{"compound": "GeSb", "space_group": "Fm-3m", "system": "+1% biaxial strain in the (001) plane", "method": "DFT-r2SCAN", "volume [Å³ per atom]": 24.5}
{"compound": "CaHf2O6Sn", "space_group": "Amm2", "method": "DFT-r2SCAN", "volume [Å³ per atom]": 13.5}
{"compound": "BiLi6NaO6", "space_group": "R-3m", "method": "MACE-MPA-0 (machine-learned potential)", "volume [Å³ per atom]": 11.1}
{"compound": "AgSTeY", "space_group": "Pmm2", "system": "+1% biaxial strain in the (001) plane", "method": "PET-OMat-S+D3(BJ) (machine-learned potential)", "volume [Å³ per atom]": 24.8}
{"compound": "AlGa2P3", "space_group": "Cm", "system": "Cm order with 39% unlike pairs", "method": "PET-OMAD-S (machine-learned potential)", "volume [Å³ per atom]": 20.2}
{"compound": "GeO2", "space_group": "C2/c", "system": "+1.6% biaxial strain in the (001) plane", "method": "DFT-PBE", "volume [Å³ per atom]": 17.0, "observed": "unstrained GeO2 (P42/mnm): volume = 9.26 Å³/atom (diffraction)"}
{"compound": "Al8Cu2IrNi5", "space_group": "Cmmm", "method": "SevenNet-l3i5 (machine-learned potential)", "volume [Å³ per atom]": 12.6}
{"compound": "N5Nb2Ti3", "space_group": "R-3m", "method": "PET-MAD-S 1.6 (machine-learned potential)", "volume [Å³ per atom]": 10.0}
{"compound": "Zn2TeS", "space_group": "P4/mmm", "method": "PET-OMAD-S (machine-learned potential)", "volume [Å³ per atom]": 19.5}
{"compound": "Ba2ZrTiO6", "space_group": "P4/mmm", "method": "DFT-PBEsol", "volume [Å³ per atom]": 13.6}
{"compound": "CrMnP8", "space_group": "C2", "method": "DFT-PBEsol", "volume [Å³ per atom]": 14.6}
{"compound": "B6NP3Sb2", "space_group": "P3m1", "method": "DFT-PBE", "volume [Å³ per atom]": 13.0}
{"compound": "ordered Mg7Al0.5Ga0.5", "space_group": "P-6m2", "method": "PET-MAD-S 1.6 (machine-learned potential)", "volume [Å³ per atom]": 21.6}
{"compound": "ordered Mg0.5Zn0.5O", "space_group": "R-3m", "system": "+2% biaxial strain in the (0001) plane", "method": "PET-OMat-S (machine-learned potential)", "volume [Å³ per atom]": 10.2}
{"compound": "I6K2PbSn", "space_group": "P4/mmm", "method": "r2SCAN+rVV10", "volume [Å³ per atom]": 48.0}
{"compound": "AgAu4In", "space_group": "R3", "method": "PET-OMAD-S (machine-learned potential)", "volume [Å³ per atom]": 17.5}
{"compound": "SZn", "space_group": "P3m1", "system": "-2% biaxial strain in the (0001) plane", "method": "Stillinger-Weber (force field)", "volume [Å³ per atom]": 19.4, "observed": "unstrained SZn (16-layer polytype, P63mc): volume = 19.78 Å³/atom (diffraction)"}
{"compound": "NbO6ScSr2", "space_group": "Amm2", "method": "MACE-MPA-0 (machine-learned potential)", "volume [Å³ per atom]": 14.0}
{"compound": "Si7C", "space_group": "P-43m", "system": "-3% biaxial strain in the (001) plane", "method": "CHGNet 0.3.0 (machine-learned potential)", "volume [Å³ per atom]": 16.9}
{"compound": "CuTe", "space_group": "P63/mmc", "method": "PET-MAD-S 1.6 (machine-learned potential)", "volume [Å³ per atom]": 25.0, "observed": "CuTe (Pmmn): volume = 21.37 Å³/atom (diffraction)"}
{"compound": "CMoNTi3", "space_group": "Imm2", "system": "-1.5% uniaxial strain along [010]", "method": "DFT-PBE", "volume [Å³ per atom]": 12.9}
{"compound": "ordered Ge0.25Si0.75", "space_group": "Cm", "system": "-1% uniaxial strain along [001]", "method": "Tersoff (force field)", "volume [Å³ per atom]": 22.6}
{"compound": "Sn2GeTe3", "space_group": "P-3m1", "method": "DFT-PBE", "volume [Å³ per atom]": 30.7}
{"compound": "AlN2W", "space_group": "P-6m2", "method": "PET-OMAD-S (machine-learned potential)", "volume [Å³ per atom]": 9.5}
{"compound": "Co2Si2Zr", "space_group": "I4/mmm", "method": "DFT-PBEsol", "volume [Å³ per atom]": 13.2}
{"compound": "Hg2Te3Zn", "space_group": "C2", "system": "+1% uniaxial strain along [001]", "method": "PET-OMat-S (machine-learned potential)", "volume [Å³ per atom]": 31.9}
{"compound": "Ga5AlAs6", "space_group": "Cm", "system": "-0.8% uniaxial strain along [001]", "method": "DFT-PBEsol", "volume [Å³ per atom]": 22.9}
{"compound": "Co2LiO2S2", "space_group": "Cm", "system": "+1.6% biaxial strain in the (001) plane", "method": "DFT-PBEsol", "volume [Å³ per atom]": 11.8}
{"compound": "Ag3In3SbSn", "space_group": "Pmm2", "system": "-2.4% uniaxial strain along [010]", "method": "MACE-MPA-0 (machine-learned potential)", "volume [Å³ per atom]": 24.4}
{"compound": "C4Hf3W3Zr2", "space_group": "P3m1", "method": "DFT-PBEsol", "volume [Å³ per atom]": 14.5}
{"compound": "calcite-type BO3Sc", "method": "SevenNet-l3i5 (machine-learned potential)", "volume [Å³ per atom]": 10.3, "observed": "volume = 9.93 Å³/atom (diffraction)"}
{"compound": "CsCl-type RuSi", "method": "RPBE", "volume [Å³ per atom]": 12.8}